Cs4BaP6O18 (P31c): calculated and measured properties

### Volume
| source | value | notes |
|---|---|---|
| DFT-r2SCAN | 18.29 Å³/atom | calculated |
| expt. | 18.15 Å³/atom | diffraction |